LaPb3 (space group Pm-3m, cubic) | PBE (remark: doubtful) | avg. Fermi velocity vF 5.471 10⁵ m/s
BaHfZn2 (space group P4/mmm, tetragonal), under uniaxial strain of +2% in the [110] direction | LDA (remark: doubtful) | avg. Fermi velocity vF 3.939 10⁵ m/s
cubic NbN | RPBE (remark: doubtful) | avg. Fermi velocity vF 7.996 10⁵ m/s
SnGe (space group C2/m) | PBE (remark: doubtful) | avg. Fermi velocity vF 8.417 10⁵ m/s
Ga2NSb (space group P-4m2) | PBE | avg. Fermi velocity vF 6.138 10⁵ m/s
β-MgPd3 (space group Pm-3m) | PBE | avg. Fermi velocity vF 3.091 10⁵ m/s | polarization-averaged intraband plasma energy 5.794 eV | orientationally averaged ρλ figure of merit 8.269 10⁻¹⁶ Ω m²
Cd3Tl (space group R-3m, rhombohedral) | LDA (remark: doubtful) | avg. Fermi velocity vF 10.09 10⁵ m/s
PbTiCSn (space group P3m1, trigonal) | PBEsol (remark: doubtful) | avg. Fermi velocity vF 2.736 10⁵ m/s
AuCu3-type LaPd3, biaxially strained by -3% in the (001) plane, cell otherwise fixed | PBE | avg. Fermi velocity vF 7.431 10⁵ m/s | strain energy 29.06 meV/atom | mean biaxial stress (tension positive) -8.810 GPa
HfTiSi2 (space group Cmmm, orthorhombic) | PBE (remark: doubtful) | avg. Fermi velocity vF 3.786 10⁵ m/s
CdMnO2 (space group R-3m, rhombohedral), -2.4% (0001) biaxial strain | AM05 | avg. Fermi velocity vF 2.389 10⁵ m/s | maximum spin magnetic moment on a single atom 4.074 μ_B
TiAl (space group Cmmm, orthorhombic) | WC (remark: doubtful) | avg. Fermi velocity vF 3.632 10⁵ m/s
rock-salt CrN (space group Fm-3m, cubic), under uniaxial strain of -3% in the [111] direction | PBEsol (remark: not the ground state) | avg. Fermi velocity vF 2.615 10⁵ m/s | spin polarization P close to the Fermi level 55.06 % | maximum spin magnetic moment on a single atom 1.795 μ_B | strain energy 3.751 meV/atom | uniaxial tensile stress (negative in compression) -5.284 GPa [measured: unstrained CrN (Fm-3m): ordered moment = 2.4 μB (for Cr, in the orthorhombic phase below the Néel point, by neutron diffraction)]
AuAg3 (space group Cmmm, orthorhombic), under uniaxial strain of +3% in the [001] direction | LDA (remark: doubtful) | avg. Fermi velocity vF 11.24 10⁵ m/s
B2 LiAu | LAK (remark: doubtful) | avg. Fermi velocity vF 9.646 10⁵ m/s
bcc Ag | PBEsol | avg. Fermi velocity vF 13.91 10⁵ m/s | elastic stiffness coefficient c11 111.9 GPa | elastic stiffness coefficient c12 119.6 GPa | elastic stiffness coefficient c44 75.25 GPa
InSbPAs (space group Pmm2, orthorhombic) | WC (remark: doubtful) | avg. Fermi velocity vF 6.061 10⁵ m/s
AgCu2Sn (space group P3m1) | PBEsol | avg. Fermi velocity vF 9.709 10⁵ m/s
HfMoN2 (space group P-3m1, trigonal), -3% (10-10) biaxial strain | revTPSS (remark: doubtful) | avg. Fermi velocity vF 3.391 10⁵ m/s
hcp In (space group P63/mmc), started as hcp | PBEsol (remark: doubtful) | avg. Fermi velocity vF 13.58 10⁵ m/s
Pt2ZnAg (space group P4/mmm) | PBE (remark: doubtful) | avg. Fermi velocity vF 5.445 10⁵ m/s
hcp Mg (space group P6_3/mmc, hexagonal), pressure: 1 GPa | RPBE (remark: doubtful) | avg. Fermi velocity vF 9.104 10⁵ m/s
NaCd3 (space group Pm-3m, cubic) | AM05 (remark: doubtful) | avg. Fermi velocity vF 11.65 10⁵ m/s
Mo2RhPt (space group Pmm2, orthorhombic), +1.6% (100) biaxial strain | LDA (remark: doubtful) | avg. Fermi velocity vF 4.116 10⁵ m/s
HfTiN2 (space group P-6m2) | TPSS (remark: doubtful) | avg. Fermi velocity vF 4.099 10⁵ m/s
BAlNSb (space group R3m, rhombohedral), pressure: 4 GPa | LDA (remark: doubtful) | avg. Fermi velocity vF 11.23 10⁵ m/s
AgGaO2 (space group P3m1) | PBE | avg. Fermi velocity vF 1.273 10⁵ m/s
hcp Ir, -1% (0001) biaxial strain | AM05+SOC (remark: doubtful) | avg. Fermi velocity vF 5.020 10⁵ m/s
HfZrN2 (space group P-6m2, hexagonal) | rSCAN (remark: doubtful) | avg. Fermi velocity vF 4.809 10⁵ m/s
AuSn2 (space group Fm-3m, cubic), fixed IrSn2 cell | PBE (remark: doubtful) | avg. Fermi velocity vF 9.632 10⁵ m/s
Ag2Hg (space group P-6m2, hexagonal) | LDA (remark: doubtful) | avg. Fermi velocity vF 12.09 10⁵ m/s
PbGe (space group P6_3/mmc, hexagonal), pressure: 4.5 GPa | PBE (remark: doubtful) | avg. Fermi velocity vF 9.435 10⁵ m/s